Simulation summary

crystal; space group; system; method; remark; result; measured
ordered W0.5Mo0.5O3; No. 99; biaxial ε∥ = -0.5%, (001) plane; PBE; -; "unit cell dimension a 5.304 angstrom; lattice constant c 4.093 angstrom; ρ_calc 5.418 g/cc; mean nearest-neighbour distance 1.817 angstrom; shortest O–neighbor distance in the first coordination shell 1.712 angstrom; longest O–neighbour distance in the first coordination sphere 1.907 angstrom"; -
Ge7Sn5; No. 143; -; PET-OMat-S (machine-learned potential); -; compression modulus 47 GPa; -
S4Se2V3; No. 164; -; PBE+D2; doubtful; net magnetization 0.01 Bohr magnetons per atom; -
FeGeSi; No. 46; -; PBEsol; -; net magnetization 0.36 Bohr magnetons per atom; -
ordered Ta0.4Nb0.6N; No. 12; -; PBEsol; -; mean atomic volume 10.5 Å³/atom; -
S; P3221; -; r2SCAN; -; compression modulus 12 GPa; S (orthorhombic, Fddd): bulk modulus 7.7 GPa
HfN3TiV; No. 107; biaxial ε∥ = +1.2%, (001) plane; PBEsol; -; "unit cell dimension a 3.068 angstrom; lattice constant c 12.85 angstrom; ρ_calc 8.767 g/cc; mean nearest-neighbour distance 2.052 angstrom; shortest Ti–neighbor distance in the first coordination shell 1.987 angstrom; longest Ti–neighbour distance in the first coordination sphere 2.275 angstrom"; -
molybdenum(VI) sulfide (MoS3); -; freestanding sheet; PBEsol; -; ionization potential (IP) 6.09 eV; -
ordered AlAs0.5Sb0.5; No. 115; -; RPBE; -; mean atomic volume 27.5 Å³/atom; -
ScOBiS2; P4/nmm; -; r²SCAN+D3(BJ); -; enthalpy of formation -1.82 eV/atom; -
B2O6Rb2V; No. 166; -; PBE+U; -; mean atomic volume 13.4 Å³/atom; -
NbO5Ta; No. 107; -; PBEsol; -; mean atomic volume 18.8 Å³/atom; -
Fe6Ge6Zr; No. 191; -; r2SCAN; -; mean atomic volume 13.9 Å³/atom; volume 13.59 Å³/atom (diffraction)
AlGaNP; No. 156; -1.2% [11-20] uniaxial strain; LDA; without LO-TO splitting; highest-frequency Γ mode without LO–TO splitting 672 cm⁻¹; -
Cr2Fe2O9Sb2; No. 14; -; PBE+U; -; enthalpy of formation -1.95 eV/atom; -
AlLa2LuO6; No. 123; -; PBEsol; doubtful; directionally averaged hole effective mass (harmonic mean) 0.814 m_e; -